First-principles data

Calculations on LiNbO3-type MgTiO3 in R3c, #161 (+2% biaxial strain in the (0001) plane) with HSE06 yield a volume per atom of 10.4 Å³ per atom. In the lab, unstrained MgTiO3 (R-3) shows a volume of 10.25 Å³/atom (diffraction).
Calculations on HfTiNi in Pnma with OFR2 yield a volume per atom of 16.1 Å³ per atom.
With PBEsol, we obtain for the strontium iron tin sulfide Sr3Fe2SnS9 in P-3m1, #164 a volume per atom of 20.7 Å³ per atom.
Calculations on the rubidium copper bismuth antimonide Rb5CuBiSb in R3m, #160 with SevenNet-l3i5 (machine-learned potential) yield a volume per atom of 43.3 Å³ per atom.
Calculations on Ga4 In1 P1 Sb4 in I-4, #82 with r²SCAN yield a volume per atom of 28.0 Å³ per atom.
Calculations on HP3-SiS2 with PBEsol yield a volume per atom of 21.7 Å³ per atom. Experiment gives SiS2 (I-42d) a volume of 21.34 Å³/atom (diffraction).
With PBEsol, we obtain for NbWGe2Si2 in C2/m a volume per atom of 14.6 Å³ per atom.
With PBEsol, we obtain for the hafnium aluminum phosphide Hf3AlP in Cmcm, #63 a volume per atom of 19.3 Å³ per atom.
With r²SCAN, we obtain for TaIr3 intermetallic in R-3m, #166 a volume per atom of 14.8 Å³ per atom. When TaIr3 (Pm-3m) is measured, the volume is 14.67 Å³/atom (diffraction).
Calculations on Mn6CoAl intermetallic in P4/mmm, #123 with PBEsol (remark: doubtful) yield a volume per atom of 11.1 Å³ per atom.
With PET-OMAD-S (machine-learned potential), we obtain for Sb4AlN3As2 in Cm a volume per atom of 20.5 Å³ per atom.
With LDA, we obtain for Mn2PtPdNi2 intermetallic in P4/mmm, #123 (at 2 GPa) a volume per atom of 12.2 Å³ per atom.
Calculations on NiNb in Pm-3m with LDA yield a volume per atom of 13.7 Å³ per atom.
Calculations on Ba2UCuO6 in I4/m with Hartree-Fock yield a volume per atom of 15.5 Å³ per atom.
With r²SCAN, we obtain for MgCd2Te3 in Cc a volume per atom of 34.7 Å³ per atom.
Calculations on Pb4Ge7C5 in Pm with PBEsol yield a volume per atom of 19.2 Å³ per atom.
Calculations on FeCu2Al4 intermetallic in R-3m, #166 (R-3m order with 50% unlike pairs) with PET-OMat-S (machine-learned potential) yield a volume per atom of 13.9 Å³ per atom.
Calculations on Ba4 I2 Pb1 Se1 in P2/m, #10 (-1.5% biaxial strain in the (001) plane) with r²SCAN yield a volume per atom of 43.8 Å³ per atom.
With r²SCAN, we obtain for the barium aluminum indium oxide BaAl2In2O7 in P63/m, #176 (at 4.5 GPa) a volume per atom of 13.6 Å³ per atom.
With HSE06, we obtain for Nb5Pt intermetallic in C2/m, #12 a volume per atom of 17.3 Å³ per atom.
Calculations on the sodium scandium sulfide NaScS2 in P63/mmc, #194 with PBEsol yield a volume per atom of 19.9 Å³ per atom.
With PBEsol, we obtain for Ir5CuAl4 intermetallic in P4/mmm, #123 a volume per atom of 13.2 Å³ per atom.
Calculations on the scandium niobium antimonide Sc2NbSb in Ama2, #40 with r²SCAN yield a volume per atom of 20.9 Å³ per atom.
With HISS, we obtain for the yttrium iridium iron boride YIrFeB2 in I-4m2, #119 a volume per atom of 13.4 Å³ per atom.
With r²SCAN, we obtain for Ge1 O4 Pb2 in P21/c, #14 a volume per atom of 16.2 Å³ per atom.
With r²SCAN, we obtain for RuGa2 intermetallic in Fddd, #70 (+1% biaxial strain in the (001) plane) a volume per atom of 14.2 Å³ per atom.
With PBEsol, we obtain for MoCo2CuAl4 intermetallic in R-3m, #166 a volume per atom of 12.7 Å³ per atom.
With r²SCAN, we obtain for the molybdenum iron iridium germanide MoFeIrGe in R3m, #160 a volume per atom of 13.9 Å³ per atom.
Calculations on the manganese aluminum silicide Mn3Al2Si in Cmmm, #65 with HSEsol (remark: doubtful) yield a volume per atom of 14.0 Å³ per atom.
With r²SCAN+rVV10, we obtain for Pt2Cu2Zn intermetallic in R-3m, #166 a volume per atom of 13.4 Å³ per atom.
With HSEsol+SOC, we obtain for the titanium carbide Ti3C2 in P-3m1, #164 a volume per atom of 11.7 Å³ per atom.
With PBEsol, we obtain for the scandium indium aluminum arsenide ScIn2Al2As5 in R3m, #160 a volume per atom of 25.9 Å³ per atom.